Computed values

With PET-MAD-S 1.6+D3(BJ) (machine-learned potential), we obtain for C2H6Cl2SO [P21] (at 4 GPa) a volume of 10.4 Å³ per atom. With DFT (r2SCAN), we obtain for Ti6NO [R-3, No. 148] a volume of 13.7 Å³ per atom. Calculations on MoWNb2Se8 [Pmm2, No. 25] with r2SCAN+D3(BJ) yield a volume of 21.3 Å³ per atom. With r2SCAN+SOC, we obtain for Ga2Au2Sr [P4/nmm, No. 129] (under 3 GPa pressure) a volume of 20.5 Å³ per atom. Experimentally, SeO3 (P-421c) at ambient pressure has a volume of 15.32 Å³/atom (diffraction). With r2SCAN+D3(BJ), we obtain for SeO3 (selenium trioxide) [Cmcm, No. 63] (under 4 GPa pressure) a volume of 15.4 Å³ per atom. Calculations on CdAuKS2 [P2/c, No. 13] (uniaxially strained by +0.5% along [100]) with DFT (r2SCAN) yield a volume of 26.2 Å³ per atom. Calculations on Co4Cr3Si [I4/mmm, No. 139] with DFT (PBEsol) yield a volume of 10.9 Å³ per atom. Calculations on Al2NiCo [I4/mmm, No. 139] with DFT (r2SCAN) yield a volume of 11.5 Å³ per atom. Calculations on Ir2SrSi2 [I4/mmm, No. 139] (uniaxially strained by -1.5% along [100]) with vdW-DF-C09 yield a volume of 17.4 Å³ per atom. When C4H9NO4S (Pc) is measured, the volume is 9.66 Å³/atom (133 K, diffraction). With MACE-MPA-0+D3(BJ) (machine-learned potential), we obtain for C4H9NO4S [Pc, No. 7] a volume of 9.7 Å³ per atom. With DFT (r2SCAN), we obtain for Cu2Rh3Lu3Mg [Amm2, No. 38] (-0.8% biaxial strain parallel to (001)) a volume of 17.8 Å³ per atom. Calculations on Sc5SiSeS3 [Cm, No. 8] (-3.6% biaxial strain parallel to (010)) with PET-OMat-S (machine-learned potential) yield a volume of 17.8 Å³ per atom. Calculations on Ba2ScBiO6 [P4/mmm] (P4/mmm order with 67% unlike pairs) with DFT (r2SCAN) yield a volume of 14.9 Å³ per atom. Calculations on RhSnTe [P21/c] (+1.5% biaxial strain in the (010) plane) with MACE-MPA-0 (machine-learned potential) yield a volume of 23.4 Å³ per atom. With r2SCAN+rVV10, we obtain for Co3MoSi5 [I-4m2, No. 119] a volume of 13.0 Å³ per atom. As measured, unstrained Ba2Si3O8 (P21) has a volume of 15.67 Å³/atom (diffraction). Calculations on Ba2Si3O8 (dibarium trisilicate) [P21, No. 4] (-1.5% biaxial strain parallel to (001)) with rigid-ion Morse (force field) yield a volume of 15.8 Å³ per atom. Calculations on Ti5VC6 [C2/m, No. 12] with DFT (r2SCAN) yield a volume of 9.9 Å³ per atom. Calculations on Ru2CuAg3 [Amm2, No. 38] (+0.75% biaxial strain parallel to (001)) with CHGNet 0.3.0 (machine-learned potential) yield a volume of 16.0 Å³ per atom. Calculations on Zn4SrSb4 [I4/m, No. 87] with PET-OMAD-S (machine-learned potential) yield a volume of 22.8 Å³ per atom. With hybrid DFT (HSE06), we obtain for Au2PdTa3 [P4/mmm, No. 123] a volume of 16.9 Å³ per atom. With N12, we obtain for Bi3As5Te6 [Pm] a volume of 29.3 Å³ per atom. Measurements on BiBaBS4 (C2/m) find a volume of 24.76 Å³/atom (293 K, diffraction). With DFT (r2SCAN), we obtain for BiBaBS4 [C2/m, No. 12] a volume of 25.5 Å³ per atom. With DFT (PBEsol), we obtain for AgCdY10 [Pmmm, No. 47] a volume of 28.7 Å³ per atom. With DFT (PBEsol), we obtain for MoIr2Co [Ama2] a volume of 13.3 Å³ per atom. Calculations on Ba4Zr3Se10 [I4/mmm] with MACE-MPA-0 (machine-learned potential) yield a volume of 30.5 Å³ per atom. When unstrained Al (Fm-3m) is measured, the volume is 16.41 Å³/atom (diffraction). Calculations on hcp Al [P63/mmc] (+1.6% uniaxial strain along [0001]) with r2SCAN+D3(BJ) (remark: doubtful: the k-mesh, or the interpolation on it, may be too coarse) yield a volume of 15.8 Å³ per atom. With DFT (r2SCAN), we obtain for TiGa4O8 [C2/m, No. 12] (under 6 GPa pressure) a volume of 10.8 Å³ per atom. Calculations on Bi2SbS4 [Imma, No. 74] (uniaxially strained by +1% along [100]) with hybrid DFT (HSE06) yield a volume of 26.4 Å³ per atom. In the lab, unstrained Fe2MnSi (Fm-3m) shows a volume of 10.92 Å³/atom (diffraction). With DFT (PBEsol), we obtain for Heusler Fe2MnSi (+3% biaxial strain parallel to (001)) a volume of 10.9 Å³ per atom. With r2SCAN+D4, we obtain for tetragonal CHN [I4mm, No. 107] (under 4 GPa pressure) a volume of 9.9 Å³ per atom. Calculations on La6SbBi5 [C2/m] (-0.75% uniaxial strain along [100]) with MACE-MPA-0 (machine-learned potential) yield a volume of 36.7 Å³ per atom. With DFT (r2SCAN), we obtain for Ru3Ti5 [P4/mmm, No. 123] a volume of 14.9 Å³ per atom.